With HSE06@PBE, we obtain for a sheet of HfSSe in Cm (1 layer) an IP of 6.28 eV. With PBE+D3(BJ), we obtain for monoclinic Bi3SbS3Te3 in Cm, no. 8 a formation energy from the elements of -0.27 eV per atom. With HSE06@PBE, we obtain for an isolated sheet of 4H-SnS2 (N = 2 layers) a calculated minimum direct band gap of 2.475 eV. In experiments on bulk SnS2 (CdI2 type, P-3m1), the smallest direct gap is 2.88 eV (single crystal, forbidden direct transitions, optical absorption). With vdW-DF-cx, we obtain for a film, in (100) orientation, of HgIn2 (approximately 9 Å thick, with Ag on the outermost Hg sites) (remark: doubtful) an electronic DOS in a window of about ±0.2 eV centered on the Fermi energy of 0.475 states/eV per atom. Calculations on cubic Hf4C3N in Pm-3m, no. 221 with PBEsol yield a density ρ of 13.23 g/cm^3, a mean nearest-neighbour distance of 2.289 angstrom, a length of lattice vector a of 4.577 angstrom, a mean bond length at the C site for 6-fold coordination of 2.289 angstrom and a mean bond length at the N site for 6-fold coordination of 2.289 angstrom. With RPBE, we obtain for the (001) surface of karrooite (MgTi2O5) in Cmcm (10.1 Å film) an EA of 3.54 eV. Calculations on cubic Cs2AgInCl6 with PBE+D3(BJ) yield a cell volume per atom of 29.0 Å3/atom. As measured, it has a volume of 28.68 Å³/atom (213 K, diffraction). With rev-vdW-DF2, we obtain for an isolated sheet of rhombohedral Bi2Te2Se in R-3m, no. 166 (N = 2 layers) an EA of 4.79 eV. With PBEsol, we obtain for monoclinic CoCu5 in P2/m, no. 10 a cell volume per atom of 11.2 Å3/atom. With HSE06, we obtain for the (100) surface of In3P2As in I-4m2 (8.5 Å film) a calculated minimum direct band gap of 1.695 eV. With PBE, we obtain for the (11-20) rhombohedral ordered AlP0.2As0.8 surface in R3m, no. 160 (slab thickness = 8.0 Å) an IP of 5.43 eV. With LDA, we obtain for monoclinic ordered In0.25Al0.5Ga0.25As0.5Sb0.5 in Pm, no. 6 a cell volume per atom of 26.4 Å3/atom.